Calculations on GaSnSbSe5 (P6_3mc, No. 186) with r²SCAN+rVV10 yield a cell volume per atom of 26.0 Å³/atom.
Calculations on Ti4MnIn2Ga (Pmmm, No. 47) with r2SCAN meta-GGA yield a cell volume per atom of 17.5 Å³/atom.
With r2SCAN meta-GGA, we obtain for Cr3GaC (Pm-3m, No. 221) a formation enthalpy of 0.00 eV/atom.
Calculations on MgW2MoN6 (P1) with r2SCAN meta-GGA yield an incompressibility of 197 GPa.
Calculations on caesium tellurite (P-3m1, No. 164) with r2SCAN meta-GGA yield a formation enthalpy of -1.61 eV/atom.
Calculations on the (101) surface plane of ScFeSi (Pnma, No. 62) with r2SCAN meta-GGA yield a vacuum work function of 3.34 eV.
With r²SCAN+DMFT at 600 K with a fixed double counting, paramagnetic, we obtain for ZrNb3Fe6Ga2 (P3m1, No. 156) (double counting: fixed, bands: r2scan, kelvin: 600) a DMFT spectral gap in the paramagnetic state of 0.0 eV, a maximum single-axis long-lived local moment of the paramagnetic phase from DMFT of 1.08 Bohr magnetons and a maximum root-mean-square z component of the instantaneous local moment in DMFT of 2.04 Bohr magnetons.
Calculations on NiGeRuO5 (P-1, No. 2) with r²SCAN+U yield a formation enthalpy of -1.50 eV/atom.
Calculations on the (01-12) surface plane of Cu12GeV4S16 (R3m, No. 160) with r2SCAN meta-GGA (remark: may be polar) yield a γ_surf of 0.37 J m⁻².
With r²SCAN+rVV10, we obtain for Hf2PNSe (R3m) a cell volume per atom of 17.9 Å³/atom.
With AMSET (on r²SCAN's bands), we obtain for Cu3In2Ga3P2S6 (I-43m, No. 217) (light: 638, lifetime: 1, gap: HSE06, bands: semilocal) an electron drift mobility in the PV cell of 730.1 cm² V⁻¹ s⁻¹ and a hole mobility μp in the solar cell of 34.3 cm² V⁻¹ s⁻¹.
Calculations on BaCaB4C4 (P4/nbm) with r2SCAN meta-GGA yield an incompressibility of 134 GPa.
With r²SCAN+rVV10, we obtain for Mg2Ga2PN5 (Cm) a net spin moment of 0.00 μ_B/atom.
With PBEsol+DMFT at 600 K with a fixed double counting, we obtain for Ti4Mo2Mn7 (R-3m, No. 166) (double counting: fixed, bands: pbesol, kelvin: 600) a DMFT magnetic-ion character of the band-edge states (lesser of the two edge values, 0 if there is no gap or a broad band defines it) of 0.00 %.
Calculations on FeCoIrPt (P4/mmm) with r2SCAN meta-GGA yield a D_calc of 15.63 g/cm^3, an energy above the lowest-energy combination of other phases of 36 meV atom⁻¹, an E_coh of 5.72 eV/atom and a N(EF) of 0.49 per eV per atom.
Experiment gives ZrTiO4 (alloy, Pbcn) a band gap of 3.65 eV (diffuse reflectance at room temperature). With HSE06 hybrid DFT, we obtain for ZrTiO4 (C2/m) a computed band gap of 4.74 eV.